Calculated properties

Ba2TiSnO6 in Amm2, +2.4% uniaxial strain along [100], other dimensions held by DFT-HSE06 → calculated minimum direct band gap 3.866 eV
Hf2SSe3 in P3m1, +2% biaxial strain in the (0001) plane, other dimensions held by DFT-HSE06 → calculated minimum direct band gap 2.101 eV; vs experimental value: unstrained Hf2SSe3 (alloy, P-3m1): band gap 1.35 eV (300 K, optical absorption edge)
tin(IV) oxide in P4_2/nmc by vdW-DF-cx → calculated minimum direct band gap 0.512 eV; vs experimental value: SnO2 (rutile, P42/mnm): band gap 3.5 eV
RbLiNb2O6 in R3 by DFT-r2SCAN → calculated minimum direct band gap 4.412 eV
diarsenic trioxide in P-3m1 by HSE06@PBE → calculated minimum direct band gap 2.607 eV; vs experimental value: As2O3 (monoclinic, P21/c): band gap 4.0 eV
SnGeSi2O8 in Pm, +1.5% biaxial strain in the (001) plane by r2SCAN+D3(BJ)-ATM → calculated minimum direct band gap 3.088 eV
Ge2BiSbTe5 in Cm, +3% biaxial strain in the (010) plane, other dimensions held by DFT-r2SCAN → calculated minimum direct band gap 0.431 eV
HfZrSi2O8 in P1 by r2SCAN0 → calculated minimum direct band gap 7.359 eV
Sc5GaN6 in P-6m2 by rSCAN → calculated minimum direct band gap 1.908 eV
CsRbHfF6 in P3m1 by GW (G0W0 from PBE) → calculated minimum direct band gap 10.71 eV
Sc4AlN5 in R-3m, +1.2% shear strain between [11-20] and [1-100] by DFT (LDA) (remark: doubtful: the gap is so narrow that the bands may be crossed or inverted) → calculated minimum direct band gap 1.168 eV
diamond (carbon), -1% biaxial strain in the (111) plane by DFT-PBE → calculated minimum direct band gap 5.404 eV; vs experimental value: unstrained C (diamond, Fd-3m): smallest direct gap 7.4 eV (single crystal, 300 K, type IIa, optical)
CdGeNAs in P3m1 by PBE0 → calculated minimum direct band gap 1.116 eV
TaNbO5 in Cmcm by DFT-HSE06 → calculated minimum direct band gap 2.679 eV
In2Al3P5 in Imm2, +2% biaxial strain in the (100) plane, other dimensions held by HSE06@PBE → calculated minimum direct band gap 1.944 eV
LiGaNCl in R3m, on the lattice of LiInNCl by DFT-r2SCAN → calculated minimum direct band gap 1.158 eV